First-principles data

Formula	Space group	System	Method	Remark	Result	measured
wurtzite CdTe	P6₃mc, no. 186	-	r2SCAN+D3(BJ)	-	compression modulus 42 GPa	CdTe (4-coordinated): bulk modulus 42 GPa
CdScAlTe4	I-4	on the lattice of CdAlGaTe4	DFT-PBE	-	theoretical energy band gap 1.27 eV	-
OTa₆	C2/m, no. 12	(001) in-plane biaxial strain of -3%	DFT-PBEsol	-	atomic volume 15.5 Å³ per atom	-
ZrSi5N8	Pm	-	GFN1-xTB (tight binding)	without LO-TO splitting	highest optical phonon frequency at Γ 948 cm^-1	-
TaTi2C2Si	P-6m2	+0.8% uniaxial strain along [11-20]	SevenNet-0 (machine-learned potential)	-	atomic volume 12.4 Å³ per atom	-
NbPt₃S₆Se₂	P2/m, no. 10	-	LDA (VWN)	doubtful	N(E) within ~0.4 eV of E_F 0.366 states/eV per atom	-
AsBGaSb	R3m, no. 160	at 2.5 GPa	DFT (LDA)	-	N(E) within ~0.2 eV of E_F 0.355 states/eV per atom; ⟨v_F⟩ 9.088 10⁵ m/s	-
AlIn₃O₆	R3, no. 146	(0001) in-plane biaxial strain of +1.6%	DFT (LDA)	-	out-of-plane strain ε_⊥ for the (0001) orientation -1.504 %	-
Ag3In2CoO6	C2/m	-	DFT-PBEsol	-	electron band mass 0.41 m0	-
AlGa₂N₃	Immm, no. 71	+0.5% [001] uniaxial strain	DFT-r2SCAN	-	hole conductivity effective mass (directional harmonic mean) 0.593 m0; strain energy per atom 0.356 meV atom⁻¹; uniaxial stress (tension positive) 2.248 GPa	-
CsLaMoO₅	P4/nmm, no. 129	-	DFT-PBE	-	electron band mass 9.18 m0	-
FeS₆Ta₃	P6₃22, no. 182	ferromagnetic configuration	DFT-PBE	-	magnetic moment 0.08 μB per atom	-
B₂CoMn	I-4m2, no. 119	-	DFT-r2SCAN	doubtful: it includes the strain energy of another functional's geometry	enthalpy of formation -0.35 eV per atom	-
Pb₃Sn	P-4m2, no. 115	-	DFT-PBEsol	-	N(E) within ~0.2 eV of E_F 0.245 states/eV per atom	-
NbN	Fm-3m	-	WC	doubtful	N(E) within ~0.2 eV of E_F 0.431 states/eV per atom	-
WMoS4	P-6m2	+1.2% uniaxial strain along [0001]	PBE+D3(BJ)	without LO-TO splitting	highest optical phonon frequency at Γ 466 cm^-1	-
Sb2S3	-	sheet	HSE06@PBE	-	theoretical lowest direct bandgap 1.887 eV	-
CaBaZr2O6	P4mm	-	rigid-ion Morse (force field)	doubtful	compression modulus 182 GPa	-
GaTa	Cmmm, no. 65	+1.5% [010] uniaxial strain	rSCAN	-	N(E) within ~0.2 eV of E_F 0.388 states/eV per atom; ⟨v_F⟩ 5.836 10⁵ m/s; strain energy per atom 1.832 meV atom⁻¹; uniaxial stress (tension positive) 2.288 GPa	-
Ni₅Sc	P6/mmm, no. 191	-	SevenNet-0 (machine-learned potential)	-	atomic volume 12.8 Å³ per atom	volume 12.34 Å³/atom (diffraction)
I₆PbSnTl₂	P4/mmm, no. 123	-	rSCAN	doubtful: it includes the strain energy of another functional's geometry	enthalpy of formation -0.68 eV per atom	-
CoNiSi2	Pmm2	-	DFT (LDA)	-	magnetic moment 0.00 μB per atom	-
CoF2	P42/mnm	on the lattice of MnF2	r2SCANh	-	theoretical energy band gap 3.88 eV	-
MoReS₄	P-6m2, no. 187	-	DFT-r2SCAN	doubtful: it includes the strain energy of another functional's geometry	enthalpy of formation -0.65 eV per atom	-
MoSe₃TeTi	P2₁/m, no. 11	-	rev-vdW-DF2	-	N(E) within ~0.4 eV of E_F 0.346 states/eV per atom	-
ScGaN2	R-3m	+1.5% uniaxial strain along [0001]	DFT-PBEsol	-	electron band mass 0.50 m0	-
HfZrO4	P-4m2	-	DFT-PBEsol	-	cell length a 3.573 Å; c-axis lattice parameter 5.153 Å; density 8.422 g/cm³; average nearest-neighbor distance ⟨d_NN⟩ 2.072 Å	-
GaInSeTe	Cm, no. 8	(100) in-plane biaxial strain of -0.75%	PET-OMAD-S+D3(BJ) (machine-learned potential)	-	atomic volume 27.3 Å³ per atom	-
ClI₃In₄	P3m1, no. 156	-	MACE-MPA-0+D3(BJ) (machine-learned potential)	-	compression modulus 6 GPa	-
Ge₇Si	P-43m, no. 215	(111) in-plane biaxial strain of -1.6%	Tersoff (force field)	without LO-TO splitting	highest optical phonon frequency at Γ 430 cm^-1	-
S₂Se₂TeZn₅	R3m, no. 160	-	revPBE	-	hole conductivity effective mass (directional harmonic mean) 0.302 m0	-
Mo₃TaW₃	Cm, no. 8	-	EAM (force field)	-	G_VRH 127.2 GPa; Hill-averaged Young's modulus 330.4 GPa	-